Q: What does RPBE give for TbNdO3 (space group P3m1, #156) (compare: mixture) (remark: 4f levels left out)?
A: The volume calculated with the RPBE functional is 15.35 Å³/atom and the E_form (GGA-RPBE) is -3.199 eV/atom.

Q: What does RPBE give for MgZrGe (space group Pnma) (compare: mixture)?
A: The volume calculated with the RPBE functional is 19.64 Å³/atom and the E_form (GGA-RPBE) is -0.474 eV/atom.

Q: What does RPBE give for Lu3In3SiF22 (space group Fm-3m) (compare: mixture)?
A: The volume calculated with the RPBE functional is 17.48 Å³/atom and the E_form (GGA-RPBE) is -3.113 eV/atom.

Task: estimate the RPBE result for BiPd2Dy (space group Fm-3m, #225) (compare: mixture) (remark: 4f levels left out).
Answer: volume calculated with the RPBE functional 21.53 Å³/atom and E_form (GGA-RPBE) -0.724 eV/atom

Q: What does RPBE give for PdHf2H2 (space group I4/mmm, #139) (compare: mixture)?
A: The volume calculated with the RPBE functional is 12.96 Å³/atom and the E_form (GGA-RPBE) is -0.453 eV/atom.

Task: estimate the RPBE result for θ-copper dialuminide (compare: structure).
Answer: volume calculated with the RPBE functional 15.26 Å³/atom and E_form (GGA-RPBE) -0.154 eV/atom
In experiments on it, the volume is 14.96 Å³/atom (diffraction) and the formation enthalpy is -9.75 kcal/mol (298 K).

Q: What does RPBE give for HfGeSi (space group Cmcm, #63) (compare: mixture)?
A: The volume calculated with the RPBE functional is 17.64 Å³/atom and the E_form (GGA-RPBE) is -0.473 eV/atom.

Q: What does RPBE give for calcium nickel nitride (space group P4/mmm, #123) (compare: structure)?
A: The volume calculated with the RPBE functional is 15.66 Å³/atom and the E_form (GGA-RPBE) is -0.517 eV/atom.
Measurements on CaNiN (P42/mmc) find a volume of 14.98 Å³/atom (diffraction).

Task: estimate the RPBE result for MgCuSn (space group F-43m) (compare: mixture).
Answer: volume calculated with the RPBE functional 20.99 Å³/atom and E_form (GGA-RPBE) -0.160 eV/atom
In experiments on MgCuSn (F-43m), the volume is 20.09 Å³/atom (diffraction).

Q: What does RPBE give for NiMgTbH4 (space group P213, #198) (compare: mixture) (remark: 4f levels left out)?
A: The volume calculated with the RPBE functional is 10.95 Å³/atom and the E_form (GGA-RPBE) is -0.268 eV/atom.

Q: What does RPBE give for IrSb (space group P63/mmc, #194) (compare: mixture)?
A: The volume calculated with the RPBE functional is 20.33 Å³/atom and the E_form (GGA-RPBE) is -0.156 eV/atom.

Q: What does RPBE give for LiPdF2 (space group R-3m) (compare: mixture)?
A: The volume calculated with the RPBE functional is 11.87 Å³/atom and the E_form (GGA-RPBE) is -1.831 eV/atom.

Task: estimate the RPBE result for InAuMg (space group F-43m, #216) (compare: mixture).
Answer: volume calculated with the RPBE functional 23.93 Å³/atom and E_form (GGA-RPBE) -0.395 eV/atom

Task: estimate the RPBE result for Sn2AsS (space group R-3m, #166) (compare: mixture).
Answer: volume calculated with the RPBE functional 25.25 Å³/atom and E_form (GGA-RPBE) -0.112 eV/atom

Task: estimate the RPBE result for B2 PdCa (compare: structure).
Answer: volume calculated with the RPBE functional 23.21 Å³/atom and E_form (GGA-RPBE) -0.651 eV/atom